{"compound": "CsRbSnCl6", "space_group": "F-43m", "method": "PW91", "theoretical Eg^dir [eV]": 2.590}
{"compound": "barium titanate", "space_group": "Amm2", "method": "GW (G0W0 from PBE)", "theoretical Eg^dir [eV]": 4.584, "lab value": "BaTiO3 (tetragonal, P4mm): smallest direct gap = 3.13 eV (single crystal, 298 K, from k^2 extrapolation, optical absorption edge)"}
{"compound": "ordered HgBr0.5I0.5", "space_group": "I4mm", "system": "under biaxial strain of +3% in the (110) plane", "method": "PBE0@PBE", "remark": "doubtful: the k-points may have missed a band edge, or a crossing of bands", "theoretical Eg^dir [eV]": 3.801}
{"compound": "CdBiSe2Cl", "system": "nanosheet", "method": "PBE", "theoretical Eg^dir [eV]": 0.809}
{"compound": "InAlAsSb", "space_group": "P3m1", "method": "B3LYP", "theoretical Eg^dir [eV]": 0.825}
{"compound": "In2AlN3", "space_group": "Cmc21", "system": "under biaxial strain of -1.6% in the (100) plane", "method": "HSE06", "theoretical Eg^dir [eV]": 2.009}
{"compound": "ordered PbZr0.5Ti0.5O3", "space_group": "Pmm2", "system": "under biaxial strain of +1.5% in the (010) plane", "method": "HSEsol", "theoretical Eg^dir [eV]": 3.595}
{"compound": "ordered Ge0.8Si0.2", "space_group": "C2/m", "method": "revPBE", "theoretical Eg^dir [eV]": 0.380, "lab value": "Ge0.8Si0.2 (hexagonal (lonsdaleite, 2H) random alloy, P63/mmc): band gap = 0.57 eV (nanostructure, 4 K, photoluminescence)"}
{"compound": "platinum ditelluride", "system": "nanosheet, uniaxial Δa/a0 = +2.25%, with a the shortest lattice vector", "method": "PBE+SOC", "theoretical Eg^dir [eV]": 0.784}
{"compound": "CsGaO2", "space_group": "Fd-3m", "system": "at 10 GPa", "method": "HSE06@PBE", "theoretical Eg^dir [eV]": 5.623}
{"compound": "Ba3Ti2SnO9", "space_group": "Pmm2", "system": "under uniaxial strain of +1.5% in the [010] direction", "method": "PBEsol", "theoretical Eg^dir [eV]": 2.648}
{"compound": "beta-germanium tetrabromide", "method": "LDA", "theoretical Eg^dir [eV]": 2.790}
{"compound": "LiAlH4", "space_group": "P-43m", "system": "+0.75% biaxial strain in the (110) plane", "method": "WC", "theoretical Eg^dir [eV]": 5.104}
{"compound": "Pb3ZrTi2O9", "space_group": "P4mm", "method": "LAK", "theoretical Eg^dir [eV]": 3.336}
{"compound": "SnSi3O8", "space_group": "C2", "method": "WC", "theoretical Eg^dir [eV]": 3.448}
{"compound": "PAsO4", "space_group": "Pnma", "system": "(100) biaxial strain, ε∥ = -3%, ε⊥ = 0", "method": "HSE06@PBE", "theoretical Eg^dir [eV]": 6.438}